Computed values

When Ga₄GeC₄ in P6₃mc, #186 is calculated with r2SCAN, the volume per atom is 12.3 Å³ per atom.

We ran r2SCAN on the (2 1 1) facet of AgCu₄Zr in F-43m, #216 and found that its surface energy γ is 1.85 J/m2.

We ran r2SCAN on the (20-23) facet of α-Y and found that its surface energy γ is 1.08 J/m2.

We ran r²SCAN+rVV10 on N₂S₄O₂ in P-1, #2 and found that its heat of formation is -0.11 eV/atom.

When MoAlB MAB phase in Cmcm is calculated with r2SCAN, the heat of formation is -0.48 eV/atom. When MoAlB (Cmcm) is measured, the formation enthalpy is -132 kJ/mol, or -0.456 eV/atom (layered orthorhombic MoAlB, ceramic, 298 K, thermal analysis and calorimetry with literature data for MoB and Al).

When Mg3Ti9O20 in Cm is calculated with r2SCAN, the maximum magnetic moment on an individual atom is 0.41 μ_B, the saturation magnetisation μ_0M_s is 0.06 T and the Fermi-level spin polarization magnitude is 98 %.

When the (0 0 1) facet of Ga₃CoMg₂ in Cmcm, #63 is calculated with r2SCAN, the surface energy γ is 0.87 J/m2.

We ran HSE06 on inverse spinel SnZn₂O₄ in P4₁22, #91 and found that its computed electronic band gap is 3.26 eV.

When the (131) surface of Y3Mg2Pd3 in Cmcm is calculated with r2SCAN, the surface energy γ is 1.06 J/m2.

When the (1 0 0) facet of Ga₄Ir₂Ac in Pnma, #62 is calculated with r2SCAN, the surface energy γ is 1.26 J/m2.

We ran r2SCAN on the (0 1 3) facet of W₃Ti in Immm, #71 and found that its surface energy γ is 3.44 J/m2.

We ran HSE06 on Zn₃MgO₄ in Cm, #8 and found that its heat of formation is -1.84 eV/atom.